Calculated properties

CaTiO2Te (No. 156) by GGA-PBE -> average volume per atom 16.8 A^3/atom
RbSrLaWO6 (No. 216) by GGA-PBE -> average volume per atom 16.1 A^3/atom
stannite-type copper zinc germanium sulfide by PBE+rVV10L (remark: doubtful: it includes the strain energy of another functional's geometry) -> E_f -0.49 eV atom⁻¹
HgZnSTe (No. 160), at 2 GPa by r²SCAN -> lowest zone-centre optic mode frequency (negative when imaginary) 29.23 cm^-1
KAlGeO4 (No. 159) by GGA-PBEsol (remark: doubtful) -> hole conductivity effective mass (directional harmonic mean) 2.199 m₀
GeSi2O6 (No. 5), +4.5% shear strain between [100] and [010] by rigid-ion Morse (force field) -> strain-induced change in total energy 3.073 meV per atom, stress in shear 1.589 GPa
ordered Sc0.5In0.5N (No. 123) by PET-MAD-S 1.6 (machine-learned potential) -> lowest zone-centre optic mode frequency (negative when imaginary) 169.2 cm^-1
CoFe (No. 65) by GGA-PBE -> average volume per atom 11.5 A^3/atom [expt.: CoFe (Pm-3m): volume = 11.66 Å³/atom (diffraction)]
BaPbOS (No. 160), +2% uniaxial strain along [0001] by GGA-PBE -> strain-induced change in total energy 1.569 meV per atom, σ_uniaxial (tensile > 0) 1.082 GPa
La3Y3TaNbO14 (No. 1), -1.6% biaxial strain in the (001) plane by SCAN -> calculated minimum direct energy gap 3.625 eV
SnSi5C6 (No. 156), -2.4% biaxial strain in the (0001) plane by PET-OMat-S (machine-learned potential) -> average volume per atom 10.9 A^3/atom
TiPdAl2 (No. 225), at 4.5 GPa by GGA-PBE -> near-Fermi-level density of states (DOS, window half-width ≈ 0.2 eV) 0.969 states/eV per atom, ⟨v_F⟩ 2.433 10⁵ m/s, degree of spin polarisation around E_F 24.10 %